First-principles data

- B1 CaSe: DFT (PBEsol) clamped-ion dielectric permittivity ε(∞) 5.84 [lab value: electronic permittivity = 5.04 (rock-salt)]
- half-Heusler CdLiP [F-43m]: HSE06 hybrid DFT average volume per atom 18.8 Å³/atom
- vacancy-ordered double perovskite Rb2TeBr6: DFT (PBE) computed E_gap 2.05 eV [lab value: optical gap = 2.07 eV (powder, UV-visible absorption edge)]
- diamond-cubic Ge [Fd-3m]: HSEsol B0 78 GPa [lab value: bulk modulus = 74.9 GPa (diamond structure, 295 K)]
- NbBr5 [P-1]: AM05 (remark: it relaxed far from the starting structure) lattice parameter along the a axis 10.852 angstrom, lattice parameter b 11.328 angstrom, cell parameter along the c axis 14.140 angstrom, lattice angle α 112.49 °, angle β between lattice vectors a and c 91.28 °, unit-cell parameter γ 117.45 °
- rhombohedral TaAgO3 [R3c]: B3LYP computed smallest direct gap 4.12 eV
- FeSO4 [Pnma]: revPBE+D3 (remark: D3 may have made this false) average volume per atom 12.0 Å³/atom [lab value: volume = 11.81 Å³/atom (293 K, diffraction)]
- A15 IrTi3: AM05 lattice parameter along the a axis 4.950 angstrom [lab value: a = 5.008 Å (polycrystal, 295 K, powder XRD)]
- 1T-TiSe2 [P-3m1]: revPBE (remark: it relaxed far from the starting structure) average volume per atom 33.5 Å³/atom [lab value: volume = 21.80 Å³/atom (diffraction)]
- Sn2BaS5 [Pccn]: HSE06+D3 average volume per atom 24.2 Å³/atom [lab value: volume = 25.21 Å³/atom (293 K, diffraction)]
- Sc2ZnS4 [Fd-3m]: r2SCANh average volume per atom 20.6 Å³/atom
- perovskite TiEuO3 [Pm-3m]: optB86b-vdW computed E_gap 0.00 eV
- chalcostibite CuSbS2: BLYP (remark: without LO-TO splitting) top zone-centre optical mode 306 1/cm [lab value: CuSbS2 (chalcostibite, Pnma): highest zone-centre phonon = 335 cm⁻¹ (film, Raman)]
- CrF2 [P21/c]: vdW-DF3-opt2 (remark: in its own antiferromagnetic order) total magnetic moment per atom 0.00 Bohr magnetons per atom
- AgCs2F4 [Cmce]: r2SCAN+D4 average volume per atom 21.0 Å³/atom [lab value: AgCs2F4 (I4/mmm): volume = 21.27 Å³/atom (diffraction)]
- Ca3WO6 [P21/c]: r2SCAN+rVV10, corrected for spin-orbit coupling E_form -3.10 eV per atom [lab value: formation enthalpy = -3.0372 eV/atom (298 K)]
- Ba2EuSbO6 [Fm-3m]: r2SCAN0 computed smallest direct gap 5.16 eV
- PbCu2O2 [C2/c]: revPBE E_form -0.61 eV per atom
- Ga5Gd3O12 [Ia-3d]: vdW-DF2 average volume per atom 12.9 Å³/atom [lab value: volume = 11.87 Å³/atom (diffraction)]
- Ni3S2 [R32], r²SCAN-relaxed geometry: RPA E_form -0.34 eV per atom [lab value: formation enthalpy = -216.3 kJ/mol (heazlewoodite, 298.15 K)]
- mohite (SnCu2S3): vdW-DF2 average volume per atom 22.7 Å³/atom [lab value: volume = 20.06 Å³/atom (293 K, diffraction)]
- EuLiPSe4 [Ama2]: r2SCAN meta-GGA spin magnetic moment μS on the europium atom 6.82 μB
- green phase CuYb2BaO5: HSEsol spin magnetic moment μS on the ytterbium atom 0.98 μB, spin magnetic moment μS on the copper atom 0.70 μB
- rock-salt KBr [Fm-3m]: r2SCAN meta-GGA (remark: of the electrons alone, at long wavelengths) index of refraction 1.56, double refraction 0.000 [lab value: refractive index = 1.54 (IR window material)]